Calculated properties

GGA-PBEsol predicts that Ru3Co2NiAl6(10-10) surface (P-3m1) (10.7 Å thick) has a surface energy γ of 2.86 J m-2.

DFT-LDA gives Rb2TeBr3Cl3 (Fmm2) an E_f of -1.41 eV atom⁻¹.

HSE06@PBE gives ordered AlSe0.5S0.5(100) surface (Pmn2_1) (5.6 Å thick) an ionization potential of 5.40 eV.

PBEsol+D3(BJ) gives CdZnO2 (Pmn21) (remark: doubtful: it relaxed to a cell whose proportions differ from the given one's by over 8%) an average volume per atom of 13.1 A^3/atom.

GGA-PBEsol predicts that a (010)-oriented film of gallium(III) selenide (Ga2Se3) (thickness ≈ 12 Å) has an ionization potential of 5.46 eV.

GGA-PBEsol predicts that Li2ClF(110) surface (P4/mmm) (11.9 Å thick) (remark: doubtful: it includes the strain energy of another functional's geometry) has a surface energy γ of -0.05 J m-2.

WC predicts that Ta2VNbO10 (Amm2) has an E_f of -2.67 eV atom⁻¹.

PET-OMat-S (machine-learned potential) gives ZrHfC2 (R-3m) an average volume per atom of 12.8 A^3/atom.

GGA-PBEsol gives Co3Ni3Sn4TeS3 (Cm) an average volume per atom of 16.0 A^3/atom.

rev-vdW-DF2 predicts that WMo3Te3S2Se3 (Pm) has an E_f of -0.55 eV atom⁻¹.

GGA-PBE gives CdZnSeTe(11-20) surface (R3m) (12.7 Å thick) (remark: doubtful: it includes the strain energy of another functional's geometry) a surface energy γ of 0.05 J m-2.

GGA-PBE predicts that the (110) surface of potarite (PdHg) (P4/mmm) (12.7 Å film) has a calculated band gap Eg of 0.00 eV.

GGA-PBE gives GaAl2AsSb2 (Imm2) (remark: doubtful: it includes the strain energy of another functional's geometry) an E_f of -0.23 eV atom⁻¹.

PW91 predicts that Nb substituting for Hf in FeB-type HfSi (Pnma) (25% Nb) has an electronic DOS in a window of about ±0.4 eV centered on the Fermi energy of 0.368 states/eV per atom.

GGA-PBEsol predicts that LaCuAl3(100) surface (I4mm) (6.4 Å thick) has a work function Φ of 3.86 eV.

r²SCAN gives a neutral V(O) center (next to 2 Hf) in Ba2HfZrO6 (P4/mmm) (supercell size: 30 atoms, reference: pure elements) an E_form of 7.09 eV.

GGA-PBEsol gives K2RbCl3(110) surface (I4/mmm) (9.5 Å thick) a surface energy γ of 0.12 J m-2.

GGA-PBE gives an In(Ga) center in GaFeO3 (R32) (site fraction 1/8) (remark: not the ground state) a total magnetization of the cell of 40 μB and a highest spin moment of any atom of 4.033 μB.

WC gives Pd2BiSb(11-20) surface (P-6m2) (10.5 Å thick) (remark: doubtful: it includes the strain energy of another functional's geometry) a surface energy γ of 0.83 J m-2.

GGA-PBE gives ordered In0.8Ga0.2P (Cm) a calculated max. energy gap near EF of 0.369 eV and a calculated highest occupied to lowest unoccupied eigenvalue gap of 0.369 eV. In the lab, In0.8Ga0.2P (alloy, F-43m) shows a band gap of 1.54 eV (single crystal, 300 K, direct, absorption).

HSEsol predicts that wurtzite boron phosphide(11-20) surface (P6_3mc) (7.9 Å thick) has a conduction band minimum below the vacuum level of 4.34 eV.

GGA-PBE predicts that a (11-20)-oriented film of ordered Cd0.5Hg0.5S (parent-cubic {110} orientation, thickness of about 8 Å, with replacement of the outermost sulfur by tellurium) has an ionization potential of 4.85 eV.

r²SCAN predicts that BaSr2Sn3O9 (P-3m1) has a calculated band gap Eg of 1.49 eV.

GGA-PBEsol predicts that a neutral Mg(Si) center in chalcopyrite magnesium silicon nitride (I-42d) (supercell size: 32 atoms, reference: pure elements) has an E_form of 6.11 eV.

r²SCAN predicts that Hf4CN3(010) surface (C2/m) (8.1 Å thick) (remark: doubtful: it includes the strain energy of another functional's geometry) has a surface energy γ of 3.20 J m-2.

r²SCAN predicts that perovskite barium zirconium sulfide(100) surface (7.1 Å thick) has an ionization potential of 6.22 eV.

r²SCAN predicts that MoGeSi(001) surface (Cmcm) (4.6 Å thick) has an electronic DOS in a window of about ±0.2 eV centered on the Fermi energy of 0.669 states/eV per atom.

DFT-LDA gives a 2D form of SnPtS2Se2 (P2/m) (2 monolayers) a conduction band minimum below the vacuum level of 5.02 eV.

GGA-PBEsol gives Ru7Rh3 (P-6m2) a unit cell dimension a of 2.694 Å and a lattice parameter c of 21.33 Å.

PET-OMat-S (machine-learned potential) predicts that CaAgAs (P-62m) has an average volume per atom of 21.9 A^3/atom. In experiments on it, the volume is 21.32 Å³/atom (diffraction).

HSE predicts that In3P2Sb (P3m1) has a calculated highest occupied to lowest unoccupied eigenvalue gap of 0.152 eV.

GGA-PBE gives a neutral V(Zr) center in ZrTaC2 (R-3m) (simulation box of 28 atoms) an electronic DOS in a window of about ±0.4 eV centered on the Fermi energy of 0.225 states/eV per atom.